Computed values

AlPb2TaO6 (space group Fm-3m) by DFT (PBEsol) => average volume per atom 12.0 A^3/atom
NbAsO5 (space group P4/nmm), -1% uniaxial strain along [110] by DFT (PBE) => calculated lowest direct bandgap 3.214 eV
Zr$_{3}$N$_{2}$O$_{3}$ (space group Cmc2$_{1}$) by AM05 => CBM effective mass 1.17 m_e
AlInGaN$_{3}$ (space group I4mm) by SevenNet-l3i5 (machine-learned potential) => Hill-averaged shear modulus G$_{H}$ 72.93 GPa, VRH-averaged elastic modulus E 191.8 GPa, elastic stiffness constant C$_{11}$ 417.0 GPa, elastic stiffness constant C$_{12}$ 49.20 GPa, elastic stiffness constant C$_{13}$ 102.5 GPa, elastic stiffness constant C$_{33}$ 239.7 GPa
CaF$_{2}$ (space group Fm$\bar{3}$m) by GW (G₀W₀@PBE) => calculated band gap 10.62 eV; vs experiment: band gap 12.6 eV
rutile HfO$_{2}$ by DFT (PBE) => average volume per atom 12.8 A^3/atom; vs experiment: HfO2 (P21/c): volume 11.53 Å³/atom (diffraction)
fluorite-type Al2Cu (space group Fm-3m) by PET-OMat-S (machine-learned potential) => average volume per atom 16.0 A^3/atom; vs experiment: Al2Cu (I4/mcm): volume 14.96 Å³/atom (diffraction)
cubic InAs (space group F$\bar{4}$3m) by PBEsol+D3(BJ) (remark: without LO-TO splitting) => highest phonon wavenumber at q = 0 (without LO–TO splitting) 222 cm-1; vs experiment: highest zone-centre phonon 214.8 cm⁻¹